Computed values

| Compound | Symmetry | System | Functional | Remark | Result | measured |
|---|---|---|---|---|---|---|
| YAP (yttrium orthoaluminate) | - | indium at the aluminum position (In_Al), 25% In doping | HSE06 | - | unit-cell parameter a 5.486 Å; lattice constant b 7.564 Å; lattice parameter c 5.236 Å; avg. dopant–NN distance (6 neighbors) 2.113 Å; lattice volume change on a per-atom basis 7.234 % | - |
| InAlP2 | P-4m2 | Pb substituting for In, 12.5% Pb | r2SCAN | - | unit-cell parameter a 4.025 Å; lattice parameter c 5.733 Å; avg. dopant–NN distance (4 neighbors) 2.695 Å; lattice volume change on a per-atom basis 1.323 % | - |
| La2PdO2 | I4/mmm | Gd substituting for La, 1 in 10 | PBEsol | - | unit-cell parameter a 3.944 Å; lattice parameter c 12.79 Å; avg. dopant–NN distance (4 neighbors) 2.265 Å; lattice volume change on a per-atom basis 0.091 % | - |
| rhombohedral Mg2Pt3Si | R-3m, no. 166 | calcium at the magnesium position (Ca_Mg), 1 of 8 replaced | r2SCAN | - | unit-cell parameter a 5.450 Å; lattice parameter c 11.38 Å; avg. dopant–NN distance (16 neighbors) 3.117 Å; lattice volume change on a per-atom basis 1.567 % | - |
| trigonal Ga6As5Sb | P3m1, no. 156 | - | r2SCAN | - | unit-cell parameter a 4.050 Å; lattice parameter c 20.06 Å | - |
| orthorhombic CdSiN2 | Pna21, no. 33 | oxygen at the nitrogen position (O_N) (site 2 of 2), 1 of 16 replaced | r2SCAN | - | unit-cell parameter a 5.372 Å; lattice constant b 6.763 Å; lattice parameter c 5.274 Å; avg. dopant–NN distance (2 neighbors) 1.739 Å; lattice volume change on a per-atom basis 1.050 % | - |
| cubic VCo3 | Pm-3m, no. 221 | - | PBEsol | - | unit-cell parameter a 3.466 Å | a = 3.564 Å (polycrystal, X-ray diffraction) |
| hexagonal Hf2Ta2AlC3 | P63/mmc, no. 194 | zirconium at the hafnium position (Zr_Hf), 25% Zr doping | r2SCAN | - | unit-cell parameter a 3.195 Å; lattice parameter c 24.47 Å; avg. dopant–NN distance (6 neighbors) 2.328 Å; lattice volume change on a per-atom basis 0.571 % | - |
| hexagonal Y2PtSi3 | P6/mmm, no. 191 | antimony at the silicon position (Sb_Si), 1 of 12 replaced | r2SCAN | - | unit-cell parameter a 8.174 Å; lattice parameter c 4.144 Å; avg. dopant–NN distance (3 neighbors) 2.525 Å; lattice volume change on a per-atom basis 2.554 % | - |
| cubic CaAuBi | F-43m, no. 216 | silver at the calcium position (Ag_Ca), 1 of 8 replaced | r2SCAN | - | unit-cell parameter a 6.875 Å; avg. dopant–NN distance (4 neighbors) 2.886 Å; lattice volume change on a per-atom basis -1.387 % | - |
| orthorhombic Zr3HfO8 | Pmm2, no. 25 | - | PBEsol | - | unit-cell parameter a 3.579 Å; lattice constant b 7.155 Å; lattice parameter c 5.165 Å | - |
| orthorhombic ruthenium diboride | - | gallium at the boron position (Ga_B), 12.5% Ga doping | r2SCAN | - | unit-cell parameter a 2.959 Å; lattice constant b 4.813 Å; lattice parameter c 4.141 Å; lattice volume change on a per-atom basis 9.459 % | - |
| Sc2In3GaN6 | Cm | As substituting for N (site 6 of 6), 1 in 24 | r2SCAN | - | unit-cell parameter a 10.22 Å; lattice constant b 4.637 Å; lattice parameter c 6.503 Å; avg. dopant–NN distance (6 neighbors) 2.514 Å; lattice volume change on a per-atom basis 4.692 % | - |
| monoclinic Ni3AgCo2Sn2 | Pm, no. 6 | - | PBEsol | - | unit-cell parameter a 4.649 Å; lattice constant b 4.305 Å; lattice parameter c 5.314 Å; ρ 9.981 g/cm³; average distance from each atom to its closest neighbor 2.561 Å; average distance between Co and its 12 nearest neighbours 2.654 Å | - |
| monoclinic Mg3La4 | P2/m, no. 10 | - | PBEsol | - | unit-cell parameter a 6.086 Å; lattice constant b 6.571 Å; lattice parameter c 6.087 Å | - |
| tetragonal Ca5Ga | P4/mmm, no. 123 | - | PBEsol | - | unit-cell parameter a 3.736 Å; lattice parameter c 14.91 Å; ρ 2.155 g/cm³; average distance from each atom to its closest neighbor 3.448 Å; separation of the closest pair of atoms 3.160 Å | - |
| L21 TiCu2Al | - | hafnium at the titanium position (Hf_Ti), 1 of 8 replaced | r2SCAN | - | unit-cell parameter a 6.005 Å; avg. dopant–NN distance (8 neighbors) 2.661 Å; lattice volume change on a per-atom basis 1.209 % | - |
| L12 Pt3Sn | - | nickel at the tin position (Ni_Sn), 1 of 8 replaced | r2SCAN | - | unit-cell parameter a 4.005 Å; avg. dopant–NN distance (12 neighbors) 2.783 Å; lattice volume change on a per-atom basis -1.475 % | - |
| Nb2Ru3In | P4/mmm | - | r2SCAN | - | unit-cell parameter a 3.185 Å; lattice parameter c 9.475 Å; ρ 10.43 g/cm³; average distance from each atom to its closest neighbor 2.716 Å; separation of the closest pair of atoms 2.680 Å | - |
| monoclinic strontium yttrium tantalate (Sr2YTaO6) | P21/c, no. 14 | - | r2SCAN | - | unit-cell parameter a 5.807 Å; lattice constant b 5.884 Å; lattice parameter c 10.07 Å | - |
| cubic TiIrCo4 | F-43m, no. 216 | - | r2SCAN | doubtful | unit-cell parameter a 6.625 Å | - |
| orthorhombic CsPSSe2 | Immm, no. 71 | bismuth at the selenium position (Bi_Se), 1 of 16 replaced | r2SCAN | - | unit-cell parameter a 7.425 Å; lattice constant b 9.477 Å; lattice parameter c 9.794 Å; average distance from the dopant site to its nearest neighbor 2.552 Å; lattice volume change on a per-atom basis 1.090 % | - |
| Hf3Ti4C7 | R-3m | Ta substituting for Hf (site 2 of 2), 11.1% Ta | r2SCAN | - | unit-cell parameter a 3.162 Å; lattice parameter c 53.83 Å; avg. dopant–NN distance (6 neighbors) 2.230 Å; lattice volume change on a per-atom basis -0.656 % | - |
| tetragonal HoTiGe | P4/nmm, no. 129 | - | PBEsol | - | unit-cell parameter a 4.017 Å; lattice parameter c 7.603 Å; ρ 7.728 g/cm³; average distance from each atom to its closest neighbor 2.790 Å; separation of the closest pair of atoms 2.713 Å | a = 4.018, c = 7.556 Å (powder X-ray diffraction) |
| tetragonal Fe4Co2PdNi | P4mm, no. 99 | ruthenium at the cobalt position (Ru_Co) (13-fold site), 12.5% Ru doping | PBEsol | - | unit-cell parameter a 2.674 Å; lattice parameter c 13.01 Å; avg. dopant–NN distance (13 neighbors) 2.585 Å; lattice volume change on a per-atom basis 0.918 % | - |
| monoclinic IrPtNi2Si4 | Pm, no. 6 | arsenic at the silicon position (As_Si) (next to 2 Ir, 2 Ni, 2 Pt and 2 Si), 12.5% As doping | r2SCAN | - | unit-cell parameter a 7.862 Å; lattice constant b 3.516 Å; lattice parameter c 7.935 Å; avg. dopant–NN distance (8 neighbors) 2.572 Å; lattice volume change on a per-atom basis 1.868 % | - |
| Hf6ZnSn2 | - | (10-10)-oriented film, ca. 13 Å thick, in the ordered crystal's own setting | PBEsol | - | unit-cell parameter a 3.700 Å; lattice constant b 7.629 Å; average distance from each atom to its closest neighbor 2.805 Å; distance between the outermost atomic planes 11.34 Å | - |
| triclinic Rb2Sb2SSe3 | P1, no. 1 | cesium at the rubidium position (Cs_Rb) (next to 1 S and 5 Se), 1 of 8 replaced | HSE06 | - | unit-cell parameter a 6.916 Å; lattice constant b 7.046 Å; lattice parameter c 7.153 Å; avg. dopant–NN distance (6 neighbors) 3.621 Å; lattice volume change on a per-atom basis 1.613 % | - |
| CrCu3Se4 | P-43m | Ga substituting for Cr, 1 in 4 | r2SCAN | - | unit-cell parameter a 5.581 Å; avg. dopant–NN distance (4 neighbors) 2.464 Å; lattice volume change on a per-atom basis -0.837 % | - |
| monoclinic GaAl3P2Sb2 | Cm, no. 8 | - | r2SCAN | - | unit-cell parameter a 13.59 Å; lattice constant b 4.112 Å; lattice parameter c 7.129 Å | - |
| monoclinic Cd3Hg3SeTe5 | Cm, no. 8 | sulfur at the tellurium position (S_Te) (site 4 of 5), 20% S doping | r2SCAN | - | unit-cell parameter a 23.38 Å; lattice constant b 4.530 Å; lattice parameter c 7.806 Å; avg. dopant–NN distance (4 neighbors) 2.607 Å; lattice volume change on a per-atom basis -5.367 % | - |
| Pt3Al | I4/mcm | Pd substituting for Al, 1 in 8 | r2SCAN | - | unit-cell parameter a 5.510 Å; lattice parameter c 7.792 Å; avg. dopant–NN distance (12 neighbors) 2.790 Å; lattice volume change on a per-atom basis 0.211 % | - |